Task: estimate the r²SCAN result for Au (Fm-3m) (+2% biaxial strain in the (001) plane, other dimensions held).
Answer: phonon resistivity ρ_ph perpendicular to c at room temperature 4.027 μΩ·cm, ρ_c (phonon-limited, 300 K) 3.981 μΩ·cm, total EPC strength λ 0.277 and electron mean free path (EMFP) at room temperature 22.52 nm
Experimentally, unstrained Au (Fm-3m) has a resistivity of 2.4 μΩ cm (300 K), a resistivity of 2.35 μΩ cm (DC) and an electron–phonon coupling constant of 0.13 (femtosecond pump-probe reflectivity).

Task: estimate the GGA-PBEsol result for PdNiSi4 (P4/mmm, No. 123) (constrained to the CoNiSi4 lattice).
Answer: phonon resistivity ρ_ph perpendicular to c at room temperature 21.53 μΩ·cm, ρ_c (phonon-limited, 300 K) 17.37 μΩ·cm, total EPC strength λ 0.424 and electron mean free path (EMFP) at room temperature 10.92 nm

Q: What does GGA-PBEsol give for Nb4Si2CN (P-3m1, No. 164) (constrained to the Nb4Al2CN lattice)?
A: The phonon resistivity ρ_ph perpendicular to c at room temperature is 31.19 μΩ·cm, the ρ_c (phonon-limited, 300 K) is 82.49 μΩ·cm, the total EPC strength λ is 0.847 and the electron mean free path (EMFP) at room temperature is 2.928 nm.

Task: estimate the GGA-PBEsol result for fluorite-type LaH2 ((001)-plane biaxial strain: -1.5%).
Answer: phonon resistivity ρ_ph perpendicular to c at room temperature 15.46 μΩ·cm, ρ_c (phonon-limited, 300 K) 17.22 μΩ·cm, total EPC strength λ 0.198 and electron mean free path (EMFP) at room temperature 10.60 nm
As measured, unstrained LaH2 (Fm-3m) has a resistivity of 30 μΩ cm (295 K).

Task: estimate the r²SCAN result for Sc2C (R-3m, No. 166) (remark: doubtful).
Answer: phonon resistivity ρ_ph perpendicular to c at room temperature 37.80 μΩ·cm, ρ_c (phonon-limited, 300 K) 325.6 μΩ·cm, total EPC strength λ 0.185 and electron mean free path (EMFP) at room temperature 6.529 nm

Task: estimate the GGA-PBEsol result for AgLi (I4_1/amd, No. 141) (constrained to the AgAl lattice).
Answer: phonon resistivity ρ_ph perpendicular to c at room temperature 8.343 μΩ·cm, ρ_c (phonon-limited, 300 K) 5.101 μΩ·cm, total EPC strength λ 0.274 and electron mean free path (EMFP) at room temperature 16.54 nm

Task: estimate the GGA-PBEsol result for HfWC2 (P-3m1, No. 164).
Answer: phonon resistivity ρ_ph perpendicular to c at room temperature 66.61 μΩ·cm, ρ_c (phonon-limited, 300 K) 42.37 μΩ·cm, total EPC strength λ 0.829 and electron mean free path (EMFP) at room temperature 2.565 nm

Task: estimate the GGA-PBEsol result for TiZrN2 (P-6m2, No. 187).
Answer: phonon resistivity ρ_ph perpendicular to c at room temperature 23.73 μΩ·cm, ρ_c (phonon-limited, 300 K) 9.406 μΩ·cm, total EPC strength λ 0.312 and electron mean free path (EMFP) at room temperature 9.979 nm

Task: estimate the GGA-PBEsol result for In (I4/mmm, No. 139).
Answer: phonon resistivity ρ_ph perpendicular to c at room temperature 8.551 μΩ·cm, ρ_c (phonon-limited, 300 K) 8.997 μΩ·cm, total EPC strength λ 1.044 and electron mean free path (EMFP) at room temperature 8.287 nm
When it is measured, the resistivity is 8.33 μΩ cm (in the basal plane, 298 K), the resistivity is 8 μΩ cm (tetragonal, single crystal, along c, 298 K) and the electron–phonon coupling constant is 0.805 (tunnelling).

Q: What does GGA-PBEsol give for TiWN2 (P-6m2, No. 187) (remark: doubtful)?
A: The phonon resistivity ρ_ph perpendicular to c at room temperature is 22.92 μΩ·cm, the ρ_c (phonon-limited, 300 K) is 70.75 μΩ·cm, the total EPC strength λ is 0.119 and the electron mean free path (EMFP) at room temperature is 13.72 nm.

Q: What does GGA-PBEsol give for CuNiAl3 (P3m1, No. 156) (constrained to the PtNiAl3 lattice)?
A: The phonon resistivity ρ_ph perpendicular to c at room temperature is 5.125 μΩ·cm, the ρ_c (phonon-limited, 300 K) is 7.250 μΩ·cm, the total EPC strength λ is 0.162 and the electron mean free path (EMFP) at room temperature is 27.05 nm.

Task: estimate the r²SCAN result for body-centered cubic Rb ((001)-plane biaxial strain: +0.8%) (remark: doubtful: the k-mesh, or the interpolation on it, may be too coarse).
Answer: phonon resistivity ρ_ph perpendicular to c at room temperature 4.965 μΩ·cm, ρ_c (phonon-limited, 300 K) 4.984 μΩ·cm, total EPC strength λ 0.097 and electron mean free path (EMFP) at room temperature 53.48 nm
Experimentally, unstrained Rb (bcc, Im-3m) has a resistivity of 11.54 μΩ cm (273 K) and a resistivity of 12.5 μΩ cm (293 K).

Q: What does r²SCAN give for CuAl (P-6m2, No. 187)?
A: The phonon resistivity ρ_ph perpendicular to c at room temperature is 7.480 μΩ·cm, the ρ_c (phonon-limited, 300 K) is 6.473 μΩ·cm, the total EPC strength λ is 0.225 and the electron mean free path (EMFP) at room temperature is 21.71 nm.
Measurements on CuAl (C2/m) find a resistivity of 8.7 μΩ cm (295 K). Measurements on CuAl (body-centered orthorhombic) find a resistivity of 11.4 μΩ cm.

Q: What does GGA-PBEsol give for AlB2-type YB2 (-3.6% biaxial strain parallel to (0001), zero out-of-plane strain)?
A: The phonon resistivity ρ_ph perpendicular to c at room temperature is 11.21 μΩ·cm, the ρ_c (phonon-limited, 300 K) is 15.88 μΩ·cm, the total EPC strength λ is 0.416 and the electron mean free path (EMFP) at room temperature is 9.390 nm.
Measurements on unstrained YB2 (AlB2 type, P6/mmm) find a resistivity of 39 μΩ cm (single crystal, in the basal plane). Measurements on unstrained YB2 (P6/mmm) find a resistivity of 39 μΩ cm (298 K).

Task: estimate the GGA-PBEsol result for hexagonal close-packed Li (+1.5% uniaxial deformation along [0001]).
Answer: phonon resistivity ρ_ph perpendicular to c at room temperature 9.645 μΩ·cm, ρ_c (phonon-limited, 300 K) 10.13 μΩ·cm, total EPC strength λ 0.357 and electron mean free path (EMFP) at room temperature 10.61 nm
In the lab, unstrained Li (Im-3m) shows a resistivity of 8.47 μΩ cm (273 K). In the lab, unstrained Li (bcc, Im-3m) shows a resistivity of 9.26 μΩ cm. In the lab, unstrained Li (phase not stated) shows an electron–phonon coupling constant of 0.45 (point-contact (transport-like) lambda, free-electron model, point-contact spectroscopy).

Q: What does r²SCAN give for alpha-Sc?
A: The phonon resistivity ρ_ph perpendicular to c at room temperature is 84.06 μΩ·cm, the ρ_c (phonon-limited, 300 K) is 34.69 μΩ·cm, the total EPC strength λ is 0.628 and the electron mean free path (EMFP) at room temperature is 1.879 nm.
As measured, it has a resistivity of 70.9 μΩ cm (in the basal plane, 295 K, handbook value) and a resistivity of 26.9 μΩ cm (along c, 295 K, handbook value).

Q: What does GGA-PBEsol give for TiW2 (P-3m1, No. 164)?
A: The phonon resistivity ρ_ph perpendicular to c at room temperature is 14.10 μΩ·cm, the ρ_c (phonon-limited, 300 K) is 15.32 μΩ·cm, the total EPC strength λ is 0.464 and the electron mean free path (EMFP) at room temperature is 5.476 nm.

Task: estimate the r²SCAN result for TaN (P6_3/mmc, No. 194).
Answer: phonon resistivity ρ_ph perpendicular to c at room temperature 19.33 μΩ·cm, ρ_c (phonon-limited, 300 K) 23.16 μΩ·cm, total EPC strength λ 0.441 and electron mean free path (EMFP) at room temperature 8.788 nm
As measured, TaN (hexagonal) has a resistivity of 128 μΩ cm (298 K). As measured, TaN (ε, hexagonal B35) has a resistivity of 128 μΩ cm.

Task: estimate the GGA-PBEsol result for LaCuSi (P63/mmc).
Answer: phonon resistivity ρ_ph perpendicular to c at room temperature 37.23 μΩ·cm, ρ_c (phonon-limited, 300 K) 148.4 μΩ·cm, total EPC strength λ 0.273 and electron mean free path (EMFP) at room temperature 8.162 nm

Task: estimate the GGA-PBEsol result for B1 TiC (-1.5% uniaxial deformation along [111]).
Answer: phonon resistivity ρ_ph perpendicular to c at room temperature 11.99 μΩ·cm, ρ_c (phonon-limited, 300 K) 10.81 μΩ·cm, total EPC strength λ 0.187 and electron mean free path (EMFP) at room temperature 23.47 nm
In the lab, unstrained TiC (NaCl type, Fm-3m) shows a resistivity of 52 μΩ cm (298 K).

Q: What does GGA-PBEsol give for Ni2Ga3 (P-3m1, No. 164) ((0001)-plane biaxial strain: +2%)?
A: The phonon resistivity ρ_ph perpendicular to c at room temperature is 7.543 μΩ·cm, the ρ_c (phonon-limited, 300 K) is 10.87 μΩ·cm, the total EPC strength λ is 0.197 and the electron mean free path (EMFP) at room temperature is 16.90 nm.

Task: estimate the r²SCAN result for fcc Cu (+2.25% biaxial strain parallel to (001), zero out-of-plane strain).
Answer: phonon resistivity ρ_ph perpendicular to c at room temperature 1.951 μΩ·cm, ρ_c (phonon-limited, 300 K) 1.961 μΩ·cm, total EPC strength λ 0.140 and electron mean free path (EMFP) at room temperature 35.74 nm
In experiments on unstrained Cu (Fm-3m), the electron–phonon coupling constant is 0.13 (tunnelling). In experiments on unstrained Cu (fcc, Fm-3m), the resistivity is 1.7 μΩ cm (298 K) and the resistivity is 1.67 μΩ cm (293 K).

Q: What does GGA-PBEsol give for AuGa2 (Fm-3m) (+3% uniaxial strain along [001], other dimensions held)?
A: The phonon resistivity ρ_ph perpendicular to c at room temperature is 10.42 μΩ·cm, the ρ_c (phonon-limited, 300 K) is 9.716 μΩ·cm, the total EPC strength λ is 0.541 and the electron mean free path (EMFP) at room temperature is 10.69 nm.
When unstrained AuGa2 (Fm-3m) is measured, the resistivity is 13 μΩ cm (295 K, quoted from Jan et al.). When unstrained AuGa2 (fluorite, Fm-3m) is measured, the electron–phonon coupling constant is 0.442 (single crystal, by McMillan's formula, from measured Tc, assuming mu* = 0.1).

Q: What does GGA-PBEsol give for rock-salt ScAs (Fm-3m, No. 225) (+2% biaxial strain parallel to (001), zero out-of-plane strain)?
A: The phonon resistivity ρ_ph perpendicular to c at room temperature is 17.56 μΩ·cm, the ρ_c (phonon-limited, 300 K) is 15.46 μΩ·cm, the total EPC strength λ is 0.124 and the electron mean free path (EMFP) at room temperature is 25.19 nm.
In the lab, unstrained ScAs (Fm-3m) shows a resistivity of 219 μΩ cm (powder, 300 K, four-lead).

Task: estimate the GGA-PBEsol result for TiAl (P-3m1, No. 164).
Answer: phonon resistivity ρ_ph perpendicular to c at room temperature 34.34 μΩ·cm, ρ_c (phonon-limited, 300 K) 105.6 μΩ·cm, total EPC strength λ 0.664 and electron mean free path (EMFP) at room temperature 2.970 nm
In experiments on TiAl (P4/mmm), the resistivity is 31 μΩ cm (295 K). In experiments on TiAl (phase not stated), the resistivity is 48.5 μΩ cm (fused sample).

Q: What does r²SCAN give for Hf (P6/mmm, No. 191)?
A: The phonon resistivity ρ_ph perpendicular to c at room temperature is 34.94 μΩ·cm, the ρ_c (phonon-limited, 300 K) is 37.26 μΩ·cm, the total EPC strength λ is 0.374 and the electron mean free path (EMFP) at room temperature is 5.119 nm.
When Hf (P63/mmc) is measured, the electron–phonon coupling constant is 0.34 (by McMillan's formula, from Tc and Debye temperature, mu* = 0.13). When Hf (hexagonal, P63/mmc) is measured, the resistivity is 32 μΩ cm (single crystal, in the basal plane, 273 K) and the resistivity is 32.7 μΩ cm (single crystal, along c, 273 K).

Q: What does r²SCAN give for face-centered cubic Pt (+2.4% biaxial strain parallel to (001), zero out-of-plane strain)?
A: The phonon resistivity ρ_ph perpendicular to c at room temperature is 14.91 μΩ·cm, the ρ_c (phonon-limited, 300 K) is 15.26 μΩ·cm, the total EPC strength λ is 0.923 and the electron mean free path (EMFP) at room temperature is 3.747 nm.
In the lab, unstrained Pt (Fm-3m) shows a resistivity of 10.7 μΩ cm (293 K), a resistivity of 11 μΩ cm (bulk) and an electron–phonon coupling constant of 0.6 (empirical, from tunnelling, Tc and specific heat).

Task: estimate the GGA-PBEsol result for hexagonal WC (P-6m2) (+2.4% uniaxial strain along [0001]).
Answer: phonon resistivity ρ_ph perpendicular to c at room temperature 13.69 μΩ·cm, ρ_c (phonon-limited, 300 K) 8.724 μΩ·cm, total EPC strength λ 0.129 and electron mean free path (EMFP) at room temperature 27.15 nm
As measured, unstrained WC (WC type, P-6m2) has a resistivity of 19.2 μΩ cm. As measured, unstrained WC (δ-WC, hexagonal, P-6m2) has a resistivity of 20 μΩ cm.

Task: estimate the r²SCAN result for D022 TiAl3.
Answer: phonon resistivity ρ_ph perpendicular to c at room temperature 9.359 μΩ·cm, ρ_c (phonon-limited, 300 K) 10.16 μΩ·cm, total EPC strength λ 0.170 and electron mean free path (EMFP) at room temperature 15.88 nm
Measurements on TiAl3 (I4/mmm) find a resistivity of 20 μΩ cm (film, approximate value).

Q: What does GGA-PBEsol give for RuMo (R-3m) (on the lattice of RuNi)?
A: The phonon resistivity ρ_ph perpendicular to c at room temperature is 5.864 μΩ·cm, the ρ_c (phonon-limited, 300 K) is 9.028 μΩ·cm, the total EPC strength λ is 0.746 and the electron mean free path (EMFP) at room temperature is 6.847 nm.

Q: What does r²SCAN give for Li3Zn2 (R-3m, No. 166)?
A: The phonon resistivity ρ_ph perpendicular to c at room temperature is 11.52 μΩ·cm, the ρ_c (phonon-limited, 300 K) is 30.59 μΩ·cm, the total EPC strength λ is 0.526 and the electron mean free path (EMFP) at room temperature is 7.832 nm.

Task: estimate the GGA-PBEsol result for Hf2CB (R-3m, No. 166) (constrained to the Hf2CN lattice).
Answer: phonon resistivity ρ_ph perpendicular to c at room temperature 6.118 μΩ·cm, ρ_c (phonon-limited, 300 K) 8.564 μΩ·cm, total EPC strength λ 0.312 and electron mean free path (EMFP) at room temperature 15.06 nm